[r2SCAN meta-GGA] tetragonal Hf3Pd (space group P4/mmm) (remark: without LO-TO splitting): highest zone-center phonon frequency = 156 cm⁻¹
[HSE06 hybrid DFT] zinc-blende InP (space group F-43m), -1% biaxial strain in the (110) plane (remark: without LO-TO splitting): highest zone-center phonon frequency = 307 cm⁻¹ [measured: unstrained InP (zinc blende, F-43m): highest zone-centre phonon 302 cm⁻¹ (confocal micro-Raman)]
[PET-OMAD-S (machine-learned potential)] Lu10CuAu (space group I4/mmm), -1.2% uniaxial strain along [001] (remark: without LO-TO splitting): highest zone-center phonon frequency = 112 cm⁻¹
[r2SCAN meta-GGA] monoclinic AlGa3Se4Te2 (space group Cm) (remark: without LO-TO splitting): highest zone-center phonon frequency = 394 cm⁻¹
[EAM (force field)] orthorhombic MoW3 (space group Immm) (remark: without LO-TO splitting): highest zone-center phonon frequency = 257 cm⁻¹
[PET-MAD-S 1.6 (machine-learned potential)] rhombohedral Mg4RhPd2Au (space group R-3m), +2% uniaxial strain along [0001], other dimensions held (remark: without LO-TO splitting): highest zone-center phonon frequency = 287 cm⁻¹
[r2SCAN meta-GGA] trigonal LaCu2InO4 (space group P-3m1), +3% biaxial strain in the (0001) plane (remark: without LO-TO splitting): highest zone-center phonon frequency = 705 cm⁻¹
[HSE06 hybrid DFT] hexagonal Mn2CSb (space group P63/mmc), on the lattice of Nb2CSb (remark: without LO-TO splitting): highest zone-center phonon frequency = 390 cm⁻¹
[optPBE-vdW] tetragonal Li3PSe4 (space group I-42m) (remark: without LO-TO splitting): highest zone-center phonon frequency = 406 cm⁻¹
[PET-MAD-S 1.6 (machine-learned potential)] tetragonal Zr6Ti4ZnAg (space group I4/mmm) (remark: without LO-TO splitting): highest zone-center phonon frequency = 208 cm⁻¹
[HSE06 hybrid DFT] tetragonal NiAgAl4 (space group P4/mmm) (remark: without LO-TO splitting): highest zone-center phonon frequency = 335 cm⁻¹
[r2SCAN meta-GGA] rhombohedral K2RbLaI6 (space group R3) (remark: without LO-TO splitting): highest zone-center phonon frequency = 132 cm⁻¹
[DFT (PBEsol)] rhombohedral Ga4B3P7 (space group R3m) (remark: without LO-TO splitting): highest zone-center phonon frequency = 725 cm⁻¹
[r2SCAN meta-GGA] tetragonal Ta2W2Ag (space group I4/mmm) (remark: without LO-TO splitting): highest zone-center phonon frequency = 190 cm⁻¹
[r2SCAN meta-GGA] monoclinic PbMg5Se6 (space group C2/m) (remark: without LO-TO splitting): highest zone-center phonon frequency = 291 cm⁻¹
[MACE-MPA-0 (machine-learned potential)] ScCo3B2 (space group P6/mmm), +3% uniaxial strain along [11-20], other dimensions held (remark: without LO-TO splitting): highest zone-center phonon frequency = 672 cm⁻¹
[r2SCAN meta-GGA] monoclinic BaCa3Zn4Ge4 (space group C2/m), -2.4% uniaxial strain along [001], other dimensions held (remark: without LO-TO splitting): highest zone-center phonon frequency = 252 cm⁻¹
[DFT (PBEsol)] tetragonal KSrHf2O6 (space group P4/mmm) (remark: without LO-TO splitting): highest zone-center phonon frequency = 775 cm⁻¹
[WC] orthorhombic CsH2I (space group Pmmn) (remark: without LO-TO splitting): highest zone-center phonon frequency = 4150 cm⁻¹
[r2SCAN meta-GGA] tetragonal AuCu2Zn (space group I-4m2) (remark: doubtful: differences from other cells or methods may come from unequal k-meshes, smearings or other settings; without LO-TO splitting): highest zone-center phonon frequency = 199 cm⁻¹
[PET-OMAD-S (machine-learned potential)] ScCN2F (space group Cmcm) (remark: without LO-TO splitting): highest zone-center phonon frequency = 2088 cm⁻¹
[HSE06 hybrid DFT] orthorhombic TaP (space group Cmcm) (remark: without LO-TO splitting): highest zone-center phonon frequency = 432 cm⁻¹ [measured: TaP (I41md): highest zone-centre phonon 411 cm⁻¹ (single crystal, Raman at room temperature)]
[r2SCAN meta-GGA] tetragonal Rb2Mg2AsSb (space group P4mm) (remark: without LO-TO splitting): highest zone-center phonon frequency = 276 cm⁻¹
[r2SCAN meta-GGA] tetragonal Sc2HfNbGe2 (space group P-4m2) (remark: without LO-TO splitting): highest zone-center phonon frequency = 251 cm⁻¹
[DFT (PBEsol)] rhombohedral Mg3N2 (space group R-3c), at 4 GPa (remark: without LO-TO splitting): highest zone-center phonon frequency = 580 cm⁻¹
[r2SCAN meta-GGA] orthorhombic SiSnO4 (space group Cmmm) (remark: without LO-TO splitting): highest zone-center phonon frequency = 858 cm⁻¹
[DFT-LDA] gamma-TiCu (space group P4/nmm), +3% biaxial strain in the (110) plane (remark: without LO-TO splitting): highest zone-center phonon frequency = 301 cm⁻¹
[r2SCAN+D3(BJ)] monoclinic Bi2Se2IBr (space group Pm), +1.6% uniaxial strain along [001] (remark: without LO-TO splitting): highest zone-center phonon frequency = 178 cm⁻¹
[DFT (PBEsol)] orthorhombic PbSi7C2Ge6 (space group Imm2), +1.6% uniaxial strain along [001] (remark: without LO-TO splitting): highest zone-center phonon frequency = 619 cm⁻¹
[DFT (PBEsol)] ScAgHfS4 (space group Imma) (remark: without LO-TO splitting): highest zone-center phonon frequency = 368 cm⁻¹
[PET-MAD-S 1.6+D3(BJ) (machine-learned potential)] BaZnOSe (space group Cmcm) (remark: without LO-TO splitting): highest zone-center phonon frequency = 621 cm⁻¹
[PET-OMat-S (machine-learned potential)] chalcopyrite BeGeP2 (remark: without LO-TO splitting): highest zone-center phonon frequency = 600 cm⁻¹